Formula & Space group & System & Method & Remark & top zone-centre optical mode [cm^-1] & experiment \\
\hline
orthorhombic O3 Y2 & Pbcn & 15 GPa & DFT-r2SCAN & without LO-TO splitting & 635 & O3 Y2 (Ia-3) at ambient pressure: highest zone-centre phonon = 592 cm⁻¹ (powder, Raman) \\
orthorhombic P5 Ta3 & Cmcm & ε_biax = -1.5% in the (010) plane & PET-MAD-S 1.6 (machine-learned potential) & without LO-TO splitting & 451 & - \\
tetragonal Au1 Ir1 V4 & P4/mmm & - & DFT-r2SCAN & without LO-TO splitting & 291 & - \\
BSiPN4 & R3 & - & PET-OMat-S (machine-learned potential) & without LO-TO splitting & 1358 & - \\
tetragonal Al3 P1 Sb2 & I-4m2 & 6 GPa & DFT-PBEsol & without LO-TO splitting & 421 & - \\
rhombohedral Ca1 Hg1 I2 & R-3m & (11-20) biaxial strain, ε_∥ = +4.5%, ε_⊥ = 0 & DFT-r2SCAN & without LO-TO splitting & 203 & - \\
hexagonal ordered LaCuSb0.5P0.5 & P-6m2 & - & PET-OMat-S (machine-learned potential) & without LO-TO splitting & 260 & - \\
Y3FeZn2 & P4/mmm & - & DFT-r2SCAN & without LO-TO splitting & 160 & - \\